Mg3P2 (space group C2/m) was studied in DD-RSH-CAM, where its calculated minimum direct band gap equals 2.431 eV. Measurements on Mg3P2 (Ia-3) find a band gap of 1.6 eV (approximate value). Within HISS, RbBr (space group R3m) (on the lattice of RbCl) is found to have a calculated minimum direct band gap of 6.103 eV and a directionally averaged hole effective mass (harmonic mean) of 1.276 m_e. When unstrained RbBr (Fm-3m) is measured, the band gap is 7.2 eV. Within r2SCAN, brownmillerite Sr2In2O5 (+1.6% biaxial strain in the (100) plane, other dimensions held) is found to have a calculated minimum direct band gap of 1.429 eV. ordered Cd0.75Hg0.25Se (space group Pmm2) was studied in AM05, where its calculated minimum direct band gap equals 0.165 eV. Li2Ba2SbBi (space group P-6m2) (+4.5% shear strain between [0001] and [11-20]) was studied in HSE06, where its calculated minimum direct band gap equals 1.286 eV, its directionally averaged hole effective mass (harmonic mean) equals 0.224 m_e, its strain energy equals 5.290 meV per atom and its shearing stress (τ) equals 1.151 GPa. LuScCu2O2Se2 (space group P4mm) (at 20 GPa) was studied in PBEsol, where its calculated minimum direct band gap equals 1.879 eV. Within DD-RSH-CAM, Ga2O3 (space group Pnma) (on the lattice of Sc2O3) is found to have a calculated minimum direct band gap of 3.641 eV. When unstrained Ga2O3 (β, C2/m) is measured, the smallest direct gap is 4.9 eV (ARPES). Within PBEsol, rhombohedral UCdO4 (+4.5% biaxial strain in the (0001) plane) is found to have a calculated minimum direct band gap of 2.108 eV.